Computed values

delta-GaSe, neutral Va$_{\mathrm{Se}}$ (site 3 of 4), Ga-rich limit, 48-atom supercell
functional: PBE+D3
remark: doubtful: it includes the strain energy of another functional's geometry
formation enthalpy: 1.56 eV

monoclinic BiScLi$_{2}$S$_{4}$ (010) surface (C2/m), 3.8 Å thick layer
functional: GGA-PBEsol
electron affinity χ: 2.92 eV

CuAl2SiN4 (P-6m2)
functional: PET-MAD-S 1.6 (machine-learned potential)
ΔE$_{f}$: -0.72 eV/atom

orthorhombic HfO$_{2}$ (001) surface (Pbca), 5.0 Å thick layer
functional: vdW-DF-cx
electron affinity χ: 4.08 eV
experimental value: HfO2 (phase not stated): electron affinity = 2.5 eV

tetragonal Ge$_{2}$SiN$_{4}$ (I-42d), neutral Va$_{\mathrm{Ge}}$, supercell size: 28 atoms
functional: GGA-PBE
total magnetization of the cell: 4 μ_B
highest spin magnetic moment among all atomic sites: 0.463 μ_B

Ca3P2O8 (R-3m), neutral Ca vacancy (10-fold site), 52-atom cell
functional: GGA-PBEsol
remark: doubtful: the moment doesn't fit the electron count, so bands are partly filled on this k-mesh
total magnetization of the cell: 1.683 μ_B
highest spin magnetic moment among all atomic sites: 0.232 μ_B

rhombohedral ordered Mg$_{0.25}$Zn$_{0.75}$O (R3m)
functional: SevenNet-l3i5 (machine-learned potential)
ΔE$_{f}$: -1.73 eV/atom

tetragonal NiCoFe (I4mm)
functional: GGA-PBE
total magnetic moment per atom: 1.69 Bohr magnetons per atom
experimental value: Fe0.3333Co0.3333Ni0.3333 (alloy, Fm-3m): saturation moment per atom = 1.7 μB (5 K, SQUID magnetometry)

trigonal ordered Ge$_{0.25}$Si$_{0.75}$ (11-20) surface (P3m1), 5.8 Å thick hydrogen-passivated film
functional: GGA-PBEsol
valence band maximum below the vacuum level: 5.12 eV

monoclinic ordered BiSbSe$_{1.5}$Te$_{1.5}$ (010) surface (C2/m), 6.3 Å thick layer
functional: GGA-PBEsol
valence band maximum below the vacuum level: 4.81 eV

bct In
functional: MACE-MPA-0 (machine-learned potential)
remark: doubtful
average volume per atom: 27.2 Å^3/atom
experimental value: volume = 25.49 Å³/atom (diffraction)

monoclinic ordered In$_{0.2}$Ga$_{0.4}$Al$_{0.4}$As (Cm)
functional: GGA-PBEsol
a-axis lattice constant: 7.045 Å
b-axis lattice constant: 4.069 Å
lattice parameter c: 16.79 Å

rhombohedral W$_{2}$TiB$_{6}$ (R-3m), neutral Va$_{\mathrm{W}}$, supercell size: 36 atoms
functional: r²SCAN
average DOS within approximately ±0.4 eV of the Fermi level: 0.330 states/eV per atom

Bi2InSbTe6, sheet
functional: PBE+D3
remark: doubtful
valence band maximum below the vacuum level: 5.27 eV

orthorhombic Si$_{2}$CN$_{4}$ (100) surface (Aea2), 8.3 Å thick layer
functional: PET-OMat-S+D3(BJ) (machine-learned potential)
surface energy per unit area: 1.41 J/m^2

hexagonal WTaSe$_{4}$ (P-6m2), neutral Va$_{\mathrm{Ta}}$, supercell size: 24 atoms
functional: rev-vdW-DF2
average DOS within approximately ±0.4 eV of the Fermi level: 0.282 states/eV per atom

cubic GeTe
functional: RPBE
average DOS within approximately ±0.4 eV of the Fermi level: 0.156 states/eV per atom

wurtzite AlP (P63mc), (10-10) surface, 6.7 Å film
functional: HSE06@PBE
theoretical band gap: 2.57 eV
experimental value: bulk AlP (F-43m): band gap = 2.49 eV (300 K, indirect)

triclinic Al$_{4}$Ga$_{2}$P$_{2}$Sb$_{3}$As (P1)
functional: GGA-PBEsol
average volume per atom: 24.7 Å^3/atom

trigonal InLiTe$_{2}$ (11-20) surface (P3m1), 4.5 Å thick layer
functional: PBE+D3(BJ)
valence band maximum below the vacuum level: 5.78 eV

ZrTi4N5 (I4/mmm), (110) surface, 4.3 Å film
functional: LDA
average DOS within approximately ±0.2 eV of the Fermi level: 0.533 states/eV per atom

orthorhombic TaScO$_{4}$ (100) surface (Cmmm), 6.7 Å thick layer
functional: GGA-PBEsol
electron affinity χ: 5.65 eV

hexagonal ordered Ta$_{0.5}$Nb$_{0.5}$N (P-6m2), neutral Va$_{\mathrm{Ta}}$, supercell size: 36 atoms
functional: rev-vdW-DF2
average DOS within approximately ±0.4 eV of the Fermi level: 0.191 states/eV per atom

In2AsSb (R3m), (11-20) surface, 11.2 Å film
functional: r²SCAN
remark: doubtful: it includes the strain energy of another functional's geometry
surface energy per unit area: 0.45 J/m^2